{"formula": "AlBiO2", "sg": "C2/m", "xc": "HSE", "ΔHf [eV atom⁻¹]": -1.9}
{"formula": "CdPt2Ba", "sg": "R-3m", "xc": "PET-OMat-S (machine-learned potential)", "ΔHf [eV atom⁻¹]": -0.5}
{"formula": "RhCdF6", "sg": "R-3", "xc": "r²SCAN", "theoretical band gap [eV]": 0.4}
{"formula": "InZnCu", "sg": "F-43m", "xc": "PET-OMAD-S (machine-learned potential)", "speed of sound (longitudinal, polycrystalline) [km s⁻¹]": 3.700, "shear sound speed (polycrystalline) [km s⁻¹]": 1.571, "Debye temperature derived from elastic moduli [K]": 203.0}
{"formula": "Na2KP", "sg": "Pmmn", "case": "under biaxial strain of +1.5% in the (001) plane", "xc": "r²SCAN", "remark": "without LO-TO splitting", "highest-frequency Γ mode without LO–TO splitting [cm-1]": 232}
{"formula": "MgK2SiTe4", "sg": "I-4", "xc": "GGA-PBEsol", "ΔHf [eV atom⁻¹]": -0.7}
{"formula": "NOF", "sg": "P212121", "case": "under 4.5 GPa pressure", "xc": "rVV10", "average volume per atom [Å³ per atom]": 11}
{"formula": "zinc-blende GaAs", "sg": "F-43m", "xc": "RPA@r²SCAN", "ΔHf [eV atom⁻¹]": -0.4, "experimental value": "formation enthalpy -71 kJ/mol (298 K)"}
{"formula": "IrC2", "sg": "Immm", "xc": "HSE", "theoretical band gap [eV]": 0.0}
{"formula": "Sr2Ba2P2O", "sg": "I4/mmm", "case": "under biaxial strain of +1% in the (001) plane", "xc": "r²SCAN", "lowest optical-branch frequency at the BZ center (negative for an imaginary mode) [cm-1]": 50.01}
{"formula": "orthorhombic perovskite TiBaO3", "case": "[001], [010] shear strain component = +0.75%", "xc": "r²SCAN", "lowest optical-branch frequency at the BZ center (negative for an imaginary mode) [cm-1]": -70.76, "orientationally averaged electronic relative permittivity εr,∞": 5.295, "static refractive index n(0) averaged over directions": 2.301, "experimental value": "unstrained TiBaO3 (P4mm): electronic permittivity 5.8 (square of refractive index); unstrained TiBaO3 (orthorhombic, Amm2): refractive index 2.395 (at 589 nm, least principal value)"}
{"formula": "TaZrGe2Si2", "sg": "C2/m", "xc": "PET-OMAD-S (machine-learned potential)", "average volume per atom [Å³ per atom]": 16}
{"formula": "delafossite AlAgO2", "sg": "R-3m", "case": "(10-10) in-plane biaxial strain of +2.4%, no out-of-plane cell relaxation", "xc": "r²SCAN", "remark": "without LO-TO splitting", "highest-frequency Γ mode without LO–TO splitting [cm-1]": 661, "experimental value": "unstrained AlAgO2 (3-layer polytype, R-3m): highest zone-centre phonon 711 cm⁻¹ (powder, Raman)"}
{"formula": "Au2Mg2Ba", "sg": "I4/mmm", "xc": "HSE03+SOC", "average volume per atom [Å³ per atom]": 25}
{"formula": "Cu2MgS2Se", "sg": "I-4m2", "xc": "HSE", "theoretical band gap [eV]": 0.0}
{"formula": "PtNb7", "sg": "I4/mmm", "xc": "r²SCAN+SOC", "ΔHf [eV atom⁻¹]": -0.2}
{"formula": "AlAsSiS", "sg": "P3m1", "xc": "GAM", "harmonic average of the effective mass of holes over crystal directions [mₑ]": 0.511}
{"formula": "AlB7N8", "sg": "P3m1", "case": "+1% biaxial strain in the (0001) plane, other dimensions held", "xc": "HSE", "theoretical minimum direct band gap [eV]": 6.401}
{"formula": "LuY3B4", "sg": "Cm", "case": "under biaxial strain of -1.6% in the (001) plane", "xc": "r²SCAN+SOC", "DOS near EF (about ±0.2 eV) [states/eV per atom]": 0.580}
{"formula": "MoVC", "sg": "P31m", "xc": "SCAN", "DOS near EF (about ±0.2 eV) [states/eV per atom]": 0.557}
{"formula": "Pb8SSe3Te4", "sg": "R-3m", "xc": "GGA-PBEsol", "lowest optical-branch frequency at the BZ center (negative for an imaginary mode) [cm-1]": 22.69, "mean phonon thermal conductivity κph at a temperature of 300 K [W/m-K]": 1.166, "κph(300 K) perpendicular to the c axis [W/m-K]": 1.096, "κL,c(300 K) [W/m-K]": 1.306, "lattice thermal conductivity (κxx + κyy + κzz)/3 at 300 K with one isotope per element [W/m-K]": 1.169}
{"formula": "Sc6As2PSe3", "sg": "C2/m", "case": "+1.2% uniaxial strain parallel to [100]", "xc": "r²SCAN+D3(BJ)", "theoretical band gap [eV]": 0.0}
{"formula": "Ga2ZnSeS3", "sg": "Cm", "xc": "r²SCAN+D3(BJ)-ATM", "orientationally averaged electronic relative permittivity εr,∞": 5.834, "static refractive index n(0) averaged over directions": 2.415}
{"formula": "KHI2", "sg": "I4/mcm", "case": "(001) in-plane biaxial strain of +3%, no out-of-plane cell relaxation", "xc": "vdW-DF3-opt1", "average in-plane normal stress (+ tensile, − compressive) [GPa]": 1.059}